Computed values

formula & space group & case & observed & theory & remark & atomic volume [Å^3/atom] \\
\hline
rhombohedral In₂Y₂S & R3̄m & - & - & r²SCAN+D3(BJ) & - & 26 \\
tetragonal Ni₂ZrSc & P4/mmm & - & - & DFT (PBEsol) & - & 16 \\
alpha-arsenic telluride & C2/m & -2% biaxial strain in the (001) plane & unstrained As2Te3 (C2/m): volume = 28.45 Å³/atom (diffraction) & HSE06+D3 & - & 28 \\
SrPbBr2Cl2 & P-4m2 & - & - & DFT (r2SCAN) & - & 31 \\
rhombohedral KHBr₂ & R3̄m & -2.4% uniaxial strain along [1-100] & - & TPSSh & - & 38 \\
rhombohedral BiOsBa₂O₆ & R3̄ & at 3 GPa & - & SevenNet-l3i5+D3(BJ) (machine-learned potential) & not the ground state & 15 \\
trigonal SnZrSSe₃ & P3m1 & at 1.5 GPa & - & r²SCAN+rVV10 & - & 24 \\
W5Mo & Cmmm & - & - & AM05 & - & 15 \\
monoclinic ZnCd₃Se₃Te & Pm & -1.6% biaxial strain in the (010) plane & - & PET-MAD-S 1.6 (machine-learned potential) & - & 28 \\
monoclinic In₂SSe₂ & Cc & - & - & DFT (r2SCAN) & - & 29 \\
orthorhombic Al₃CuPtRu & Amm2 & - & - & BLYP & - & 15 \\
rhombohedral Al₄Pt₃Co & R3 & at 4.5 GPa & - & DFT (r2SCAN) & - & 14 \\
monoclinic InAlCaO₄ & P2₁/m & - & - & optB86b-vdW & - & 12 \\
orthorhombic CuMgO₂ & Cmme & -1.5% uniaxial strain along [010] & - & SevenNet-0 (machine-learned potential) & - & 10 \\
monoclinic InAlY₂O₆ & Cm & -3% biaxial strain in the (100) plane & - & hybrid DFT (HSE06) & - & 12 \\
tetragonal PbInAu₄Ti₆ & I4/mmm & - & - & DFT (PBEsol) & - & 17 \\
monoclinic CuRuNbW & P2/m & - & - & DFT (r2SCAN) & - & 15 \\
La2Al3C & Imm2 & - & - & DFT (PBEsol) & - & 21 \\
orthorhombic vanadium monosulfide & Pnma & +1% biaxial strain in the (001) plane & unstrained VS (Pnma): volume = 14.11 Å³/atom (diffraction) & DFT (r2SCAN) & - & 14 \\
BaAs2P & C2/m & - & - & DFT (PBEsol) & - & 26 \\
Sc3Au2Sn3 & P-62m & - & - & DFT (r2SCAN) & - & 21 \\
C54 titanium disilicide & - & -1.6% biaxial strain in the (100) plane & unstrained TiSi2 (Fddd): volume = 14.14 Å³/atom (diffraction) & PET-OMat-S (machine-learned potential) & - & 14 \\
monoclinic SnSi₅ & C2/m & - & - & optB88-vdW & - & 23 \\
hexagonal SnGaTi₄ & P6̄m2 & -1.5% biaxial strain in the (11-20) plane & - & DFT (r2SCAN) & - & 17 \\